{"formula": "AlCuTi", "sg": "I4mm", "xc": "LDA", "bulk modulus [GPa]": 144}
{"formula": "Si2As2O", "sg": "Cmc21", "xc": "PET-OMAD-S (machine-learned potential)", "bulk modulus [GPa]": 32}
{"formula": "BiMg4Ba2As3", "sg": "Cm", "xc": "PET-OMAD-S (machine-learned potential)", "bulk modulus [GPa]": 42}
{"formula": "zinc-blende AlP", "sg": "F-43m", "xc": "PBEsol", "bulk modulus [GPa]": 87, "experiment": "bulk modulus = 95 GPa"}
{"formula": "ordered Sc0.5In0.5N", "sg": "P3m1", "xc": "PET-OMAD-S (machine-learned potential)", "bulk modulus [GPa]": 139}
{"formula": "Rb4I3F", "sg": "Pm-3m", "xc": "PBEsol", "bulk modulus [GPa]": 12}
{"formula": "B2 AgY", "xc": "PBEsol", "bulk modulus [GPa]": 76, "experiment": "bulk modulus = 70.1 GPa (single crystal, from measured single-crystal elastic constants)"}
{"formula": "cristobalite-like BPO4", "case": "P = 4 GPa", "xc": "PBEsol", "bulk modulus [GPa]": 72, "experiment": "BPO4 (I-4): bulk modulus = 56 GPa (powder, high-pressure X-ray diffraction)"}
{"formula": "ordered Ta1.5Nb0.5C", "sg": "P3m1", "xc": "PET-OMat-S (machine-learned potential)", "bulk modulus [GPa]": 226}
{"formula": "Tl2SiF6", "sg": "Fm-3m", "xc": "PBEsol", "bulk modulus [GPa]": 25}
{"formula": "ScRh3", "sg": "Pm-3m", "xc": "PBEsol", "bulk modulus [GPa]": 213}
{"formula": "AlIn2Sb2As", "sg": "I-4m2", "xc": "PET-OMAD-S (machine-learned potential)", "bulk modulus [GPa]": 49}
{"formula": "Li3As", "sg": "P63/mmc", "xc": "PET-OMAD-S (machine-learned potential)", "bulk modulus [GPa]": 34}
{"formula": "face-centered cubic Au", "xc": "r2SCAN", "bulk modulus [GPa]": 154, "experiment": "bulk modulus = 165 GPa"}
{"formula": "NiHfGe", "sg": "F-43m", "xc": "PET-OMAD-S (machine-learned potential)", "bulk modulus [GPa]": 146}
{"formula": "B2 AgLi", "xc": "PBEsol", "bulk modulus [GPa]": 50}
{"formula": "NbVB", "sg": "P3m1", "xc": "PET-OMAD-S (machine-learned potential)", "remark": "doubtful: the cell is unstable against strain in DFT", "bulk modulus [GPa]": 175}
{"formula": "Cu2SiO3", "sg": "Cmc21", "xc": "PBEsol", "bulk modulus [GPa]": 66}
{"formula": "ordered Ge0.25Si0.75", "sg": "Fmm2", "case": "+1% uniaxial strain parallel to [100]", "xc": "PBEsol", "bulk modulus [GPa]": 77}
{"formula": "LiLu", "sg": "Pm-3m", "case": "with the lattice vectors of LuAu", "xc": "PBEsol", "bulk modulus [GPa]": 46}
{"formula": "B2 MoW", "sg": "Pm-3m", "xc": "PBEsol", "bulk modulus [GPa]": 305}
{"formula": "ZrHfCN", "sg": "P4/mmm", "xc": "SevenNet-0 (machine-learned potential)", "bulk modulus [GPa]": 252}
{"formula": "naquite (FeSi)", "case": "P = 12 GPa", "xc": "PBEsol", "bulk modulus [GPa]": 295, "experiment": "FeSi (P213) at ambient pressure: bulk modulus = 168.9 GPa (ultrasonic interferometry with synchrotron X-rays)"}
{"formula": "SrAg2Si2", "sg": "I4/mmm", "xc": "PBEsol", "bulk modulus [GPa]": 84}